DFT results

## V₂SnO₆ (#162), spins ferromagnetic
r2SCAN results
unit-cell parameter a: 4.886 Å
c-axis lattice parameter: 4.519 Å
density: 5.627 g/cc
mean nearest-neighbour distance: 1.935 Å

## VSCl (#12), -2.4% uniaxial strain along [010]
r2SCAN+D3(BJ) results
unit-cell parameter a: 11.95 Å
b lattice parameter: 3.164 Å
c-axis lattice parameter: 5.733 Å
density: 3.655 g/cc
mean nearest-neighbour distance: 2.327 Å
shortest bond length from S to its first coordination sphere: 2.268 Å

## Cs₃NbO₄ (#44), -0.75% biaxial strain in the (001) plane
HSE06 results
unit-cell parameter a: 6.606 Å
b lattice parameter: 9.092 Å
c-axis lattice parameter: 7.104 Å
density: 4.324 g/cc
mean nearest-neighbour distance: 2.213 Å
shortest bond length from Cs to its first coordination sphere: 2.788 Å

## KRbCd₂Ir₂Cl₁₂ (#5), -1% uniaxial strain along [100]
r2SCAN results
unit-cell parameter a: 15.35 Å
b lattice parameter: 11.34 Å
c-axis lattice parameter: 6.555 Å
density: 3.716 g/cc
mean nearest-neighbour distance: 2.479 Å
shortest bond length from Rb to its first coordination sphere: 3.202 Å

## Zn₆TiO₈ (#225)
HSE06 results
remark: doubtful: two programs disagree under PBEsol
unit-cell parameter a: 8.561 Å

## Sc₂In₂AlN₅ (#160), at 20 GPa
PBEsol results
unit-cell parameter a: 3.092 Å
c-axis lattice parameter: 37.37 Å
density: 6.707 g/cc
mean nearest-neighbour distance: 2.150 Å
mean Al-site bond distance (CN = 6): 2.080 Å

## RuIn₃ (#136)
HSE06 results
unit-cell parameter a: 7.006 Å
c-axis lattice parameter: 7.265 Å
density: 8.299 g/cc
mean nearest-neighbour distance: 2.664 Å
measured: a = 7.003, c = 7.247 Å (diffraction)

## PdAu₂ (#12)
r2SCAN results
unit-cell parameter a: 8.933 Å
b lattice parameter: 4.072 Å
c-axis lattice parameter: 5.747 Å
density: 16.63 g/cc
mean nearest-neighbour distance: 2.836 Å
interaxial angle β in the conventional cell: 107.1 degrees

## niobium(IV) oxide (#141), +1.5% biaxial strain in the (001) plane
r2SCAN results
unit-cell parameter a: 4.073 Å
c-axis lattice parameter: 8.761 Å
density: 5.709 g/cc
mean nearest-neighbour distance: 2.037 Å
shortest bond length from Nb to its first coordination sphere: 2.037 Å
maximum distance from Nb to its first-shell neighbors: 2.137 Å
measured: unstrained NbO2 (I41/a): density = 5980 kg/m³

## FeCo3Au3 (Cm), +1.5% uniaxial strain along [100]
PBEsol results
unit-cell parameter a: 11.35 Å
b lattice parameter: 2.720 Å
c-axis lattice parameter: 6.602 Å
density: 14.36 g/cc
mean nearest-neighbour distance: 2.499 Å
shortest bond length from Au to its first coordination sphere: 2.628 Å

## Ta₃Au₂ (#139)
r2SCAN results
unit-cell parameter a: 3.382 Å
c-axis lattice parameter: 15.38 Å
density: 17.68 g/cc
mean nearest-neighbour distance: 2.831 Å

## Ta₃Ru (#123), +1.5% biaxial strain in the (001) plane
r2SCAN results
unit-cell parameter a: 3.252 Å
c-axis lattice parameter: 6.480 Å
density: 15.60 g/cc
mean nearest-neighbour distance: 2.801 Å
shortest bond length from Ta to its first coordination sphere: 2.788 Å
maximum distance from Ta to its first-shell neighbors: 3.327 Å

## MgCo₄Ga₃ (#166)
r2SCAN results
unit-cell parameter a: 4.054 Å
c-axis lattice parameter: 19.86 Å
density: 8.271 g/cc
mean nearest-neighbour distance: 2.444 Å

## TaNb5N6 (Amm2)
r2SCAN results
unit-cell parameter a: 5.758 Å
b lattice parameter: 2.951 Å
c-axis lattice parameter: 15.33 Å
density: 9.300 g/cc
mean nearest-neighbour distance: 2.225 Å

## La2Y3LuO9 (P3m1)
HSE06 results
unit-cell parameter a: 3.731 Å
c-axis lattice parameter: 17.80 Å
density: 6.682 g/cc
mean nearest-neighbour distance: 2.311 Å
shortest bond length from O to its first coordination sphere: 2.219 Å
maximum distance from O to its first-shell neighbors: 3.169 Å

## tungsten mononitride (#186)
r2SCAN results
unit-cell parameter a: 5.728 Å
c-axis lattice parameter: 5.749 Å
density: 16.09 g/cc
mean nearest-neighbour distance: 2.167 Å
shortest bond length from N to its first coordination sphere: 2.150 Å
maximum distance from N to its first-shell neighbors: 2.237 Å
measured: WN (hexagonal, P-6m2): density = 15940 kg/m³

## Ga₄Al₃As₇ (#146), at 4 GPa
HSE06 results
unit-cell parameter a: 10.45 Å
c-axis lattice parameter: 9.676 Å
density: 4.813 g/cc
mean nearest-neighbour distance: 2.418 Å
shortest bond length from Al to its first coordination sphere: 2.417 Å
maximum distance from Al to its first-shell neighbors: 2.418 Å

## Ge₆Se₅Te (#12), -3% uniaxial strain along [100]
r2SCAN results
unit-cell parameter a: 12.90 Å
b lattice parameter: 4.074 Å
c-axis lattice parameter: 11.54 Å
density: 5.719 g/cc
mean nearest-neighbour distance: 2.654 Å
shortest bond length from Se to its first coordination sphere: 2.561 Å

## MoAsP (#29)
r2SCAN results
unit-cell parameter a: 11.46 Å
b lattice parameter: 6.482 Å
c-axis lattice parameter: 5.143 Å
density: 7.017 g/cc
mean nearest-neighbour distance: 2.346 Å
shortest bond length from P to its first coordination sphere: 2.192 Å

## Cs2TeCl4Br2 (I4/mmm)
HSE06 results
unit-cell parameter a: 7.754 Å
c-axis lattice parameter: 10.75 Å
density: 3.571 g/cc
mean nearest-neighbour distance: 2.865 Å

## CdHg₄Se₃Te₂ (#8)
r2SCAN results
unit-cell parameter a: 14.87 Å
b lattice parameter: 4.495 Å
c-axis lattice parameter: 10.96 Å
density: 7.360 g/cc
mean nearest-neighbour distance: 2.700 Å
interaxial angle β in the conventional cell: 119.9 degrees

## Mn₂Mo₂Cr₃Ru (#47), at 3 GPa
PBEsol results
remark: doubtful
unit-cell parameter a: 2.957 Å
b lattice parameter: 4.100 Å
c-axis lattice parameter: 8.250 Å
density: 9.279 g/cc
mean nearest-neighbour distance: 2.502 Å
shortest bond length from Mn to its first coordination sphere: 2.514 Å

## NbSn₂S₃Se₃ (#146), at 2 GPa
r2SCAN+rVV10 results
unit-cell parameter a: 6.462 Å
c-axis lattice parameter: 17.24 Å
density: 5.301 g/cc
mean nearest-neighbour distance: 2.525 Å
shortest bond length from Nb to its first coordination sphere: 2.367 Å
maximum distance from Nb to its first-shell neighbors: 2.367 Å

## Cs₄Rb₄ZnHgBi₄ (#12), at 1 GPa
HSE06 results
unit-cell parameter a: 21.13 Å
b lattice parameter: 6.266 Å
c-axis lattice parameter: 10.87 Å
density: 4.631 g/cc
mean nearest-neighbour distance: 3.305 Å
shortest bond length from Cs to its first coordination sphere: 3.744 Å